DFT results

Task: estimate the r²SCAN result for ZnSnSbAs (No. 81) (superlattice with a 2 + 2 repeat).
Answer: volume 28 Å³ per atom

Task: estimate the SevenNet-l3i5 (machine-learned potential) result for CdHgSe2 (No. 156).
Answer: volume 30 Å³ per atom

Q: What does SevenNet-0 (machine-learned potential) give for Co2Pt3PdNi2 (No. 25)?
A: The volume is 13 Å³ per atom.

Q: What does GFN1-xTB (tight binding) give for WMoSe2S2 (No. 156) (superlattice with a 2 + 2 repeat)?
A: The volume is 18 Å³ per atom.

Task: estimate the SevenNet-0 (machine-learned potential) result for ferroelectric LiNbO3 (No. 161).
Answer: volume 11 Å³ per atom
When it is measured, the volume is 10.55 Å³/atom (diffraction).

Q: What does GGA-PBE give for Al2VSbO8 (P3m1) (2 + 2 superlattice)?
A: The volume is 23 Å³ per atom.

Task: estimate the DFT-LDA result for NaLiTe (No. 129).
Answer: volume 23 Å³ per atom
Experimentally, NaLiTe (Pnma) has a volume of 25.07 Å³/atom (diffraction).

Task: estimate the GFN1-xTB (tight binding) result for Mo4S4Se3Te (No. 6) (remark: doubtful: it relaxed to a cell whose proportions differ from the given one's by over 8%).
Answer: volume 19 Å³ per atom

Q: What does GGA-PBE give for Al2InGaP2As2 (R3m) (2 + 2 superlattice)?
A: The volume is 24 Å³ per atom.

Task: estimate the Stillinger-Weber (force field) result for Cd2SSe (No. 156).
Answer: volume 26 Å³ per atom

Q: What does GGA-PBE give for GeSi2 (I41/amd)?
A: The volume is 22 Å³ per atom.

Task: estimate the PET-OMat-S (machine-learned potential) result for Zr2HfCN2 (I4/mmm).
Answer: volume 12 Å³ per atom

Task: estimate the PBE+D3(BJ) result for HfZrTa2S8 (No. 10).
Answer: volume 20 Å³ per atom

Q: What does GGA-PBEsol give for Y2PtAuZn2 (P4mm) (2 + 2 superlattice)?
A: The volume is 19 Å³ per atom.

Task: estimate the MACE-MPA-0 (machine-learned potential) result for MnFeS2O8 (No. 12) (superlattice with a 1 + 1 repeat).
Answer: volume 13 Å³ per atom

Q: What does MACE-MPA-0 (machine-learned potential) give for LaCeBr6 (No. 174)?
A: The volume is 32 Å³ per atom.